First-principles data

We ran DFT-PBEsol on ordered Rb₀.₅K₀.₅ZnP [P3̄m1, no. 164] and found that its compression modulus is 40 GPa. We ran DFT-PBEsol on Co₄HfGa₃ [Im3̄m, no. 229] and found that its compression modulus is 187 GPa. When ordered Cs₀.₅Rb₀.₅PbCl₃ [Pmn2₁, no. 31] is calculated with DFT-r2SCAN, the compression modulus is 18 GPa. When Ag₅Sn [C2, no. 5] is calculated with DFT-HSE06, the compression modulus is 83 GPa. When NaTlInNbTe₄ [I222, no. 23] is calculated with PET-OMat-S (machine-learned potential), the compression modulus is 16 GPa. When In₄BPSb₄ [R3m, no. 160] is calculated with DFT-PBEsol, the compression modulus is 51 GPa. We ran DFT-PBEsol on Ti₃S [Cmcm, no. 63] and found that its compression modulus is 153 GPa. We ran DFT-PBEsol on MgSO₄ (magnesium sulfate) [I4₁/amd, no. 141] and found that its compression modulus is 96 GPa. Experiment gives MgSO4 (Cmcm) a bulk modulus of 64.11 GPa (neutron powder diffraction to 6.4 GPa at room temperature). When In₂AlP₂Sb [Cm, no. 8] is calculated with PET-OMat-S (machine-learned potential), the compression modulus is 55 GPa. When Ge2SSeTe2 [Pm] is calculated with rVV10, the compression modulus is 21 GPa. We ran PET-MAD-S 1.6+D3(BJ) (machine-learned potential) on TiSiO₄ (titanium orthosilicate) [Pnc2, no. 30] and found that its compression modulus is 271 GPa. We ran DFT-PBEsol on CsIF₆ (cesium hexafluoroiodate(V)) [R3̄m, no. 166] and found that its compression modulus is 12 GPa. We ran PET-OMAD-S (machine-learned potential) on Y₃GeTe₂ [P3̄m1, no. 164] and found that its compression modulus is 64 GPa. We ran DFT-PBEsol on In₅AlAs₆ [Pmm2, no. 25] and found that its compression modulus is 58 GPa. When SnMo₄S₃Se₇ [P3m1, no. 156] is calculated with rVV10, the compression modulus is 45 GPa. When Tl₂ZrCl₄IBr [Cm, no. 8] is calculated with PET-OMAD-S (machine-learned potential), the compression modulus is 11 GPa.